DFT results

crystal  symmetry  case  theory  result  experimental value
silicon(IV) oxide  P21/c  -  PET-OMAD-S (machine-learned potential)  V/N 16.5 A^3/atom  SiO2 (P3221): volume 13.03 Å³/atom (diffraction)
Mg5HgSe3Te3  P3m1  -  DFT-HSE06  theoretical min. direct gap 1.553 eV  -
K2Pt4SeS5  Cm  on the lattice of Rb2Pt4SeS5  DFT-HSE06  theoretical min. direct gap 2.211 eV  -
intermetallic Ir7Cd  Fm-3m  on the lattice of Ir7Ga  DFT-r2SCAN  B0 384 GPa  -